First-principles data

niobium pentafluoride (NbF5) (No. 12) / HSE06 (remark: it relaxed far from the starting structure) / calculated band gap E_g: 7.19 eV
CsSbSe2 (P21/c) / r2SCAN+D4 / a-axis length: 7.702 angstrom / lattice constant b: 10.228 angstrom / unit-cell parameter c: 7.476 angstrom / lattice angle β: 102.40 °
rhombohedral CsGeCl3 (R3m) / vdW-DF-cx / a-axis length: 7.561 angstrom / unit-cell parameter c: 9.322 angstrom
phenacite-type germanium nitride / rVV10 / a-axis length: 8.169 angstrom / unit-cell parameter c: 3.135 angstrom [experiment: a = 8.032, c = 3.078 Å (β)]
CuHgSe2O6 (No. 14) / PBE+D3 (remark: in its own antiferromagnetic order) / net magnetic moment μ: 0.00 μB/atom
C15 Pt2La / vdW-DF-cx / formation enthalpy: -1.09 eV/atom
half-Heusler NiMnSb / vdW-DF-cx / longitudinal sound speed: 4.98 km/s / transverse speed of sound: 2.60 km/s / Θ_D: 340 K [experiment: Debye temperature 312 K (bulk, from wave vector dependent scattering, inelastic neutron scattering)]
pyrite-type NiSe2 (Pa-3) / BLYP / formation enthalpy: -0.13 eV/atom [experiment: formation enthalpy -26 kcal/mol (298 K)]
2H-WSe2 (P63/mmc) / r2SCAN+D3 (remark: the highest of several in any direction) / ω_LO(Γ): 310 cm⁻¹
tetragonal barium tungstate / r2SCANh / static relative permittivity: 8.5 [experiment: static permittivity 8.2 (ceramic, microwave frequency, sintered)]
rock-salt AgBr (Fm-3m) / OFR2 (remark: without LO-TO splitting) / top zone-centre optical mode: 88 cm⁻¹ [experiment: highest zone-centre phonon 85 cm⁻¹ (25 K, far-infrared reflection)]
argyrodite (Ag8GeS6) / LAK / formation enthalpy: -0.32 eV/atom [experiment: formation enthalpy -310 kJ/mol (298 K, EMF)]
tungsten tetraboride (WB4) (No. 194) / optB86b-vdW / average volume per atom: 8.3 A^3/atom
Li(H2SeO3)(HSeO3) (Pc), on the r2SCAN structure / G0W0 from r2SCAN, plus r2SCAN's shift by spin-orbit coupling / calculated minimum direct band gap: 7.34 eV [experiment: optical gap 4.9 eV (single crystal, 298 K, approximate value, optical absorption edge)]
InTlP2Se6 (No. 2) / rVV10 / formation enthalpy: -0.24 eV/atom
α-AlCe3 / revPBE / spin moment at the Ce site: 0.55 μ_B